{"formula": "Zn₂Cu₇Ca₃", "sg": "C2/m, #12", "case": "neutral missing Cu atom (VCu) (6-fold site), 36-atom cell", "xc": "HSE06", "N(E) within ~0.4 eV of E_F [states/eV per atom]": 0.364}
{"formula": "MgAl2TiO6", "sg": "R3", "case": "P substituting for O (site 1 of 2), 1 in 24", "xc": "r2SCAN", "calculated max. energy gap near E_F [eV]": 1.380, "calculated E_LUMO − E_HOMO [eV]": 1.380}
{"formula": "(100)-oriented Ag₂SrGeSi surface", "sg": "I4mm, #107", "case": "6.6 Å film", "xc": "rev-vdW-DF2", "remark": "doubtful: it includes the strain energy of another functional's geometry", "surface energy γ [J/m2]": 1.1}
{"formula": "AgPdSc₂", "sg": "Fm3̄m, #225", "xc": "vdW-DF3-opt2", "N(E) within ~0.2 eV of E_F [states/eV per atom]": 0.787, "mean carrier speed at the Fermi energy [10⁵ m/s]": 4.807}
{"formula": "ZrBr₂ (zirconium dibromide)", "sg": "R3̄, #148", "case": "(101̄1) face, 14.5 Å film", "xc": "HSEsol+SOC", "ionisation energy [eV]": 5.0}
{"formula": "Mo₃Cs₂As₃", "sg": "P6̄m2, #187", "case": "Ge-on-As substitution (GeAs) (site 2 of 2), 1 in 12", "xc": "r2SCAN", "ΔE_sub [eV]": 1.2}
{"formula": "(101)-oriented RuCaP surface", "sg": "P4/nmm, #129", "case": "10.4 Å film", "xc": "AM05", "remark": "doubtful: it includes the strain energy of another functional's geometry", "surface energy γ [J/m2]": 1.3}
{"formula": "Cu₃CsO₂", "sg": "P3̄m1, #164", "case": "Zn-on-Cu substitution (ZnCu), 1 in 18", "xc": "HSE06", "ΔE_sub [eV]": 1.1}
{"formula": "(100)-oriented CaBe2Ge2-type Co₂ThP₂ surface", "case": "4.0 Å film", "xc": "PBEsol", "surface energy γ [J/m2]": 1.7}
{"formula": "Nb2V2N5", "sg": "Cm", "xc": "r2SCAN", "Nb–neighbour distance averaged over the 6 closest atoms [Å]": 2.108, "V–neighbour distance averaged over the 6 closest atoms [Å]": 2.091}
{"formula": "MnCrSe₄", "sg": "P2/m, #10", "case": "two-dimensional (2D) nanosheet, 1 layer", "xc": "r2SCAN+rVV10", "mean nearest-neighbour distance [Å]": 2.473, "thickness between the outermost atoms [Å]": 2.961, "lattice parameter a [Å]": 3.465, "b lattice parameter [Å]": 5.984}
{"formula": "(100)-oriented Pt₇V surface", "sg": "I4/mmm, #139", "case": "3.9 Å film", "xc": "LDA", "work function [eV]": 5.7}
{"formula": "PdCrV₂", "sg": "Ama2, #40", "xc": "SevenNet-l3i5 (machine-learned potential)", "v_t (polycrystal) [km/s]": 2.214, "θ_D from elastic constants [K]": 313.5}
{"formula": "RuCoNi2", "sg": "R-3m", "case": "(10-10) surface, 6.6 Å film", "xc": "HSE06", "remark": "doubtful", "work function [eV]": 4.3}
{"formula": "(001)-oriented PdTeI surface", "sg": "P4₂/mmc, #131", "case": "5.6 Å film", "xc": "r2SCAN", "calculated band gap [eV]": 0.0}
{"formula": "La6Pt4CuAuIn6", "sg": "P-62m", "xc": "PBEsol", "incompressibility [GPa]": 91}
{"formula": "(110)-oriented L10 CdPd surface", "case": "10.6 Å film", "xc": "mBEEF", "calculated band gap [eV]": 0.0}
{"formula": "(001)-oriented CrZrB surface", "sg": "P4/nmm, #129", "case": "6.7 Å film", "xc": "r2SCAN", "mean nearest-neighbour distance [Å]": 2.334, "distance between the top and bottom atomic planes of the slab [Å]": 4.692, "minimum interatomic distance [Å]": 2.228}
{"formula": "CdSe (cadmium selenide)", "sg": "C2, #5", "xc": "bond-order (force field)", "cell volume per atom [A^3/atom]": 25, "expt.": "CdSe (P63mc): volume = 28.05 Å³/atom (diffraction)"}
{"formula": "Zr2Se3Te", "case": "neutral Se vacancy (site 3 of 3) in a sheet, 24-atom cell", "xc": "HISS+SOC", "calculated max. energy gap near E_F [eV]": 1.415, "calculated E_LUMO − E_HOMO [eV]": 0.154}
{"formula": "EuPtGe", "sg": "P213", "case": "(001) surface, 12.9 Å film", "xc": "PBEsol", "mean nearest-neighbour distance [Å]": 2.601, "distance between the top and bottom atomic planes of the slab [Å]": 12.01, "minimum interatomic distance [Å]": 2.369}
{"formula": "AlB2-type MnB2", "sg": "P6/mmm", "case": "Co substituting for Mn, 1 in 8", "xc": "r2SCAN", "ΔE_sub [eV]": 1.5}
{"formula": "NiTaHf₂", "sg": "P4/mmm, #123", "xc": "r2SCAN", "calculated band gap [eV]": 0.0}
{"formula": "Pt₂SnTiSe₈", "sg": "Cm, #8", "xc": "HSE06+D3", "lattice parameter a [Å]": 13.89, "b lattice parameter [Å]": 3.681, "c lattice constant [Å]": 12.49, "D_calc [g/cm3]": 6.992, "mean nearest-neighbour distance [Å]": 2.522, "cell angle beta (conventional cell) [°]": 117.9}